Calculated properties

HSE06 predicts that Ag2 Cu1 Rb1 S2 in I4/mmm has a theoretical Eg^dir of 2.042 eV. r2SCAN50 gives bismuth diselenide in P-1 a theoretical Eg^dir of 2.921 eV. HSE06 gives KB2BiO6 in R-3 (on the lattice of KB2SbO6) a theoretical Eg^dir of 4.064 eV. TASK predicts that Cl3 Li1 Pb1 in Pm has a theoretical Eg^dir of 5.579 eV. PBEsol gives K2TeCl4I2 in I4/mmm (at 4.5 GPa) a theoretical Eg^dir of 1.899 eV. In the lab, Ba2BiTaO6 (R-3) shows a band gap of 3.2 eV (film, 40 nm, optical absorption). optB88-vdW predicts that Ba2BiTaO6 in C2/m (+1% biaxial strain in the (100) plane) has a theoretical Eg^dir of 2.588 eV. HSE06 predicts that Ge1 Li2 Se3 in Imm2 has a theoretical Eg^dir of 1.592 eV. HSE06 gives anti-K2NiF4-type Ca4Bi2O a theoretical Eg^dir of 1.811 eV. DD-RSH-CAM gives Be2 Mg2 Se3 Te1 in R3m (uniaxial [1-100] strain of +2%, laterally clamped) a theoretical Eg^dir of 2.594 eV. HSE06 gives Br4 K1 Rb2 Tl1 in P2/m a theoretical Eg^dir of 4.677 eV. r2SCAN+D3(BJ) predicts that Ge1 I4 Si3 Te4 in P1 ((010) biaxial strain, ε∥ = -2.25%, ε⊥ = 0) has a theoretical Eg^dir of 0.980 eV. rev-vdW-DF2 gives Cs5ClI4 in Immm (on the lattice of Rb5ClI4) a theoretical Eg^dir of 3.995 eV. r2SCAN0+SOC gives Cl6 I1 Na1 in R-3 a theoretical Eg^dir of 3.869 eV. Experiment gives Al0.8In0.2N (alloy, P63mc) a band gap of 4.44 eV (film, in the basal plane, 300 K, spectroscopic ellipsometry). HSE06 predicts that Al4 In1 N5 in Imm2 has a theoretical Eg^dir of 3.443 eV. HSE06 predicts that Ge1 Se1 Sn1 Te1 in Pmn2_1 has a theoretical Eg^dir of 1.042 eV. HSE06 predicts that Mg1 S1 Se1 Sn1 in P-4m2 has a theoretical Eg^dir of 0.976 eV. HSE06 predicts that BaBi2O4 in C2/m has a theoretical Eg^dir of 2.716 eV. HSE06 gives Cd3ZnSTe3 in P3m1 a theoretical Eg^dir of 1.157 eV and a directionally averaged hole effective mass (harmonic mean) of 0.281 m0. DSH predicts that H5 K1 Rb4 in R-3m (biaxial ε∥ = -1%, (0001) plane) has a theoretical Eg^dir of 5.865 eV. HSE06 gives Li1 Te2 Y1 in P4/mmm a theoretical Eg^dir of 0.490 eV. LDA predicts that MgGaScSe2Te2 in C2 has a theoretical Eg^dir of 1.210 eV. WC gives Sr2CN2Cl2 in C2/m a theoretical Eg^dir of 4.608 eV. HSE06 predicts that Se4 Ti1 Zr1 in P2/m (remark: doubtful) has a theoretical Eg^dir of 0.627 eV. In the lab, unstrained MgTiO3 (R-3) shows a band gap of 3.7 eV (298 K). r2SCAN gives geikielite (MgTiO3) in R-3 (-1.2% uniaxial strain along [1-100]) a theoretical Eg^dir of 4.053 eV.